Calculated properties

Crystal	Symmetry	Case	Method	Remark	Result	experimental value
hcp Zn	P63/mmc	-	PBEsol	-	electronic DOS in a window of about ±0.2 eV centered on the Fermi energy 0.180 states/eV per atom; average band velocity magnitude at E_F 14.65 10⁵ m/s	-
Co2GeS2Se	P2_1, No. 4	-	PBEsol	doubtful: the gap is so narrow that the bands may be crossed or inverted	calculated smallest valence-to-conduction band gap at the same k-point 0.492 eV	-
ScGa2AlN4	Pm	-	PBE	-	effective mass of electrons 0.27 m₀	-
Na3SbS4	I-43m, No. 217	pressure: 0.5 GPa	PET-MAD-S 1.6 (machine-learned potential)	-	atomic volume 23 A^3/atom	Na3SbS4 (P-421c) at ambient pressure: volume 23.39 Å³/atom (diffraction)